Ca10N4SeS3 in P1
functional: vdW-DF3-opt2
atomic volume: 20.6 Å³ per atom

monoclinic TiSb$_{3}$P in Pm, no. 6
functional: SevenNet-0 (machine-learned potential)
atomic volume: 23.6 Å³ per atom

monoclinic InBiS in C2/m, no. 12
functional: HSE06+D3
atomic volume: 31.1 Å³ per atom

orthorhombic Hg$_{4}$SSe$_{3}$ in Amm2, no. 38
functional: HSE
atomic volume: 28.7 Å³ per atom

CrPtNi6 in Fmmm
functional: SevenNet-l3i5 (machine-learned potential)
atomic volume: 11.5 Å³ per atom

orthorhombic SrSc$_{2}$O$_{4}$ in Cmcm, no. 63
functional: MACE-MPA-0 (machine-learned potential)
atomic volume: 12.9 Å³ per atom

orthorhombic SrCO$_{3}$ in Ama2, no. 40
functional: GGA-PBEsol
atomic volume: 14.0 Å³ per atom
experiment: SrCO3 (Pnma): volume = 12.95 Å³/atom (diffraction)

monoclinic Nb$_{3}$WMo$_{2}$ in Cm, no. 8
functional: GGA-PBEsol
atomic volume: 16.4 Å³ per atom

monoclinic AgNbO$_{3}$ in P2$_{1}$/c, no. 14
functional: r²SCAN
atomic volume: 12.2 Å³ per atom
experiment: AgNbO3 (Pbcm): volume = 12.15 Å³/atom (292 K, diffraction)

monoclinic Ca$_{5}$Au$_{2}$ in C2/c, no. 15
functional: r2SCAN+D3(BJ)-ATM
atomic volume: 31.1 Å³ per atom
experiment: volume = 31.50 Å³/atom (diffraction)

monoclinic Zr$_{2}$TiPd$_{2}$Ni$_{2}$As$_{4}$ in Pm, no. 6
functional: SG4
atomic volume: 16.2 Å³ per atom

Hf2FePtSb2 in I-42d
functional: PET-OMat-S (machine-learned potential)
atomic volume: 20.1 Å³ per atom

tetragonal La$_{4}$HfZrRu$_{2}$As$_{4}$O$_{4}$ in I$\bar{4}$2m, no. 121
functional: TM
atomic volume: 18.9 Å³ per atom

monoclinic Ga2SeSTe in Cc
functional: WC
atomic volume: 26.8 Å³ per atom

CdS in Cm
functional: Stillinger-Weber (force field)
atomic volume: 24.8 Å³ per atom
experiment: CdS (F-43m): volume = 24.81 Å³/atom (diffraction)

trigonal Zr$_{3}$TiSe$_{8}$ in P$\bar{3}$m1, no. 164
functional: GFN1-xTB (tight binding)
remark: doubtful: it relaxed to a cell whose proportions differ from the given one's by over 8%
atomic volume: 23.0 Å³ per atom

orthorhombic GeSnC$_{3}$ in Imm2, no. 44
functional: PET-MAD-S 1.6 (machine-learned potential)
atomic volume: 12.2 Å³ per atom

rhombohedral Y$_{8}$C$_{3}$N in R$\bar{3}$m, no. 166
functional: GGA-PBEsol
atomic volume: 21.7 Å³ per atom

orthorhombic CuNi$_{5}$In$_{2}$ in Amm2, no. 38
functional: GGA-PBEsol
atomic volume: 12.6 Å³ per atom

YMn2Ge2 in Fmmm
functional: SevenNet-0 (machine-learned potential)
atomic volume: 16.9 Å³ per atom

hexagonal SrSe in P6$_{3}$/mmc, no. 194
functional: r²SCAN
atomic volume: 31.1 Å³ per atom
experiment: SrSe (Fm-3m): volume = 30.23 Å³/atom (diffraction)

cubic Rb$_{3}$TeF in Pm$\bar{3}$m, no. 221
functional: B3PW91
atomic volume: 34.8 Å³ per atom

Ta2MoPt5 in Cmmm
functional: PET-OMAD-S (machine-learned potential)
atomic volume: 15.3 Å³ per atom

tetragonal La$_{2}$Ru$_{2}$SnSi in P4mm, no. 99
functional: HSE
atomic volume: 23.2 Å³ per atom

Cd4SeS3 in Amm2
functional: r²SCAN
atomic volume: 26.3 Å³ per atom

cubic Mg$_{4}$Te$_{3}$Se in Pm$\bar{3}$m, no. 221
functional: r²SCAN
atomic volume: 24.9 Å³ per atom

orthorhombic Zr$_{2}$PtPdGa$_{2}$ in Amm2, no. 38
functional: GGA-PBEsol
atomic volume: 16.7 Å³ per atom

monoclinic Y$_{4}$Si$_{3}$Ge$_{3}$ in Cm, no. 8
functional: PET-OMAD-S (machine-learned potential)
atomic volume: 20.4 Å³ per atom

tetragonal SnAs in I4mm, no. 107
functional: GGA-PBEsol
atomic volume: 24.1 Å³ per atom

rhombohedral Zr$_{2}$Nb$_{2}$Ru in R3m, no. 160
functional: GGA-PBEsol
atomic volume: 17.8 Å³ per atom

monoclinic CdZn$_{3}$STe$_{3}$ in Cm, no. 8
functional: GGA-PBEsol
atomic volume: 27.1 Å³ per atom

BaIrPtGa2 in P4/nmm
functional: PET-OMat-S (machine-learned potential)
atomic volume: 21.3 Å³ per atom